Simulation summary

Formula, Symmetry, Case, Functional, Remark, net magnetic moment μ [μB/atom], measured
Br2 Cr2 O1 S1, #25, -, HSEsol, -, 1.00, -
Co2 Fe3 Ni1, #123, -, r2SCAN meta-GGA, -, 2.19, -
NbMnB4, Pmmm, +3% uniaxial strain along [010], GGA-PBEsol, -, 0.00, -
VSnS4, P2/m, "+1.6% uniaxial strain along [001], other dimensions held", PBE+D3(BJ), -, 0.12, -
Al2 Co1 Cu1, #123, under an applied pressure of 8 GPa, WC, -, 0.08, -
Mn1 Te2 Zn1, #160, -, GGA-PBE, not the ground state, 1.24, -
Gd2 In4 O15 Sr6, #5, -, PBE+U, -, 0.52, -
S1 Te2 V2, #187, "AFM, alternating (11-20) planes", HSE06 hybrid DFT, -, 0.00, -
Mn1 Pd1, #123, -, LAK, doubtful: it relaxed to a cell whose proportions differ from the given one's by over 8%, 0.00, -
FeCoNi, I4mm, +1% biaxial strain in the (100) plane, DFT-LDA, -, 1.58, "unstrained Fe0.333Co0.333Ni0.333 (alloy, Fm-3m): saturation moment per atom 1.702 μB (5 K, SQUID magnetometry)"
Fe1 Mg1 O2, #166, "+1.6% (0001) biaxial strain, out-of-plane dimension fixed", GGA-PBEsol, -, 1.00, -
Co3 Fe4 Pd1, #229, -, DFT-LDA, -, 2.02, -
Ga6 Mg1 Mn6, #191, -, GGA-PBEsol, doubtful, 0.73, -
Ag1 Ru1, #187, -, GGA-PBEsol, doubtful, 0.20, -
Mo1 Se6 Ta1 V2, #146, -, r2SCAN meta-GGA, -, 0.50, -
As1 Mn1 S1, #62, -, GGA-PBE, not the ground state, 1.33, -
Co2 Ir1, #156, uniaxial strain ε = +0.5% along [1-100], GGA-PBE, -, 0.00, -
half-Heusler TbNiSb, -, -, HSE03, -, 2.00, -
ScRuFe2O6, R3, +1.5% shear strain between [0001] and [11-20], GGA-PBEsol, -, 0.10, -
Ca2 O6 Pt1 V1, #12, -, GGA-PBEsol, -, 0.10, -
Ga6 Hf1 Mn6, #191, -, GGA-PBE, -, 0.58, -
Co5 Cu3, #187, +2.4% equibiaxial strain in (0001), AM05, -, 1.05, -
MnFe2Ge, R-3m, -, GGA-PBE, doubtful, 0.00, "MnFe2Ge (hexagonal DO19, P63/mmc): saturation moment per atom 1.255 μB (5 K, vibrating sample magnetometry)"
Cd1 Mn1 Te2, #156, -, PW91, not the ground state, 1.25, -
Cu1 F6 Fe1 Rb1, #15, -, r2SCAN meta-GGA, -, 0.00, -
Co3 Fe1, #47, -, GGA-PBE, -, 1.81, -
FeGeO3, C2/c, +1.5% biaxial strain in the (001) plane, GGA-PBE, -, 0.80, -
hexagonal GdCu5, -, uniaxial strain ε = +1% along [11-20], GGA-PBEsol, -, 1.20, -
HfTiN2, P-6m2, -1% biaxial strain in the (10-10) plane, GGA-PBE, -, 0.16, -
MnFe2, P-3m1, "-3% biaxial strain in the (0001) plane, other dimensions held", r2SCAN meta-GGA, -, 1.84, -
Fe1 H1 Se2, #58, "+4.5% (100) biaxial strain, out-of-plane dimension fixed", GGA-PBEsol, -, 0.27, -
Cr2 N5 Ti3, #12, "+1.6% (010) biaxial strain, out-of-plane dimension fixed", rVV10, -, 0.40, -